DFT (r2SCAN) gives Y2O3 (Pbcn) a volume of 14.1 Å³ per atom. In experiments on Y2O3 (Ia-3), the volume is 14.89 Å³/atom (diffraction).
rev-vdW-DF2 gives HfSiCSn (P3m1) a volume of 17.7 Å³ per atom.
DFT-PBEsol gives AuCu2I3 (#156) (uniaxial [11-20] strain of +2.4%) a volume of 28.8 Å³ per atom.
PET-MAD-S 1.6 (machine-learned potential) predicts that Sn2C3 (#160) has a volume of 14.4 Å³ per atom.
SevenNet-l3i5 (machine-learned potential) gives Mn3Al (I4/mmm) (remark: doubtful: it relaxed to a cell whose proportions differ from the given one's by over 8%) a volume of 12.0 Å³ per atom.
MACE-MPA-0 (machine-learned potential) gives SnSrHf2O6 (#38) a volume of 14.5 Å³ per atom.
DFT (LDA) gives cubic perovskite lead metastannate (#221) (at 8 GPa) a volume of 12.5 Å³ per atom. Measurements on PbSnO3 (Fd-3m) at ambient pressure find a volume of 15.39 Å³/atom (diffraction).
PET-OMat-S (machine-learned potential) gives zinc tin arsenide (#156) a volume of 26.4 Å³ per atom. Experiment gives ZnSnAs2 (I-42d) a volume of 25.04 Å³/atom (diffraction).
DFT-PBEsol gives Cu2ZnSnSe4 (I-42m) (+1.5% biaxial strain in the (001) plane) a volume of 23.6 Å³ per atom. Measurements on unstrained Cu2ZnSnSe4 (I-42m) find a volume of 22.93 Å³/atom (diffraction).
DFT-PBEsol predicts that Rb2Cu2Cl3Br3 (#8) (uniaxial [100] strain of +2%) has a volume of 25.9 Å³ per atom.
non-SCC DFTB (tight binding) predicts that silica (#46) (biaxial ε∥ = +0.75%, (100) plane) has a volume of 16.9 Å³ per atom. In experiments on unstrained SiO2 (P3221), the volume is 12.55 Å³/atom (diffraction).
DFT-PBEsol gives Co3NiSi4 (#146) a volume of 10.6 Å³ per atom.
DFT (LDA) predicts that NbTiMoN3 (#38) (biaxial ε∥ = +1.6%, (001) plane) has a volume of 10.1 Å³ per atom.
PET-OMat-S (machine-learned potential) gives CsB2C6 (#38) (uniaxial [010] strain of -0.8%) a volume of 15.8 Å³ per atom.
PBE+D3(BJ) gives GaB5N4Sb2 (#38) a volume of 12.6 Å³ per atom.
PET-OMat-S (machine-learned potential) predicts that A15 Cr3Pt (#223) (P42/mmc starting geometry) has a volume of 13.5 Å³ per atom. In the lab, it shows a volume of 13.03 Å³/atom (diffraction).
EAM (force field) predicts that Co2Ni2Cu4Al7 (#156) has a volume of 15.1 Å³ per atom.
DFT-PBE predicts that LaCu4Al8 (#139) has a volume of 15.9 Å³ per atom.
TPSS gives ordered In0.5Al0.5Sb (#115) a volume of 32.7 Å³ per atom.
DFT-PBE gives GeSnO3 (#221) a volume of 13.2 Å³ per atom.
DFT-PBEsol gives Pb2CdH6 (#139) a volume of 12.1 Å³ per atom.
MACE-MPA-0 (machine-learned potential) predicts that Sr2TiRuO6 (#123) has a volume of 12.4 Å³ per atom.
WC predicts that NbMo4 (#69) has a volume of 15.9 Å³ per atom.
GFN1-xTB (tight binding) gives zinc-blende indium nitride (biaxial ε∥ = -3%, (001) plane) a volume of 16.9 Å³ per atom. Experiment gives unstrained InN (P63mc) a volume of 15.39 Å³/atom (diffraction).
DFT-PBE gives NaLi2CuHfSe4 (P-42m) a volume of 26.7 Å³ per atom.
PET-OMat-S (machine-learned potential) predicts that FeNiN (#123) (biaxial ε∥ = +0.5%, (001) plane) has a volume of 9.7 Å³ per atom.
DFT-PBEsol gives Cd3MnAs2I2 (P3m1) a volume of 31.9 Å³ per atom.
DFT-PBE gives zinc-blende scandium nitride (#216) a volume of 14.7 Å³ per atom. Experimentally, ScN (Fm-3m) has a volume of 10.94 Å³/atom (diffraction).
SevenNet-0+D3(BJ) (machine-learned potential) gives HfZrTi2O8 (#12) (biaxial ε∥ = -1%, (100) plane) a volume of 11.6 Å³ per atom.
optB86b-vdW predicts that hexagonal tungsten disulfide has a volume of 18.0 Å³ per atom. Experimentally, WS2 (P63/mmc) has a volume of 17.68 Å³/atom (diffraction).
CHGNet 0.3.0+D3(BJ) (machine-learned potential) gives W3MoS2Se6 (#156) (biaxial ε∥ = +1.6%, (0001) plane) a volume of 19.7 Å³ per atom.
DFT (r2SCAN) predicts that InAl3N4 (Cm) (-1.5% uniaxial strain along [010]) has a volume of 11.5 Å³ per atom.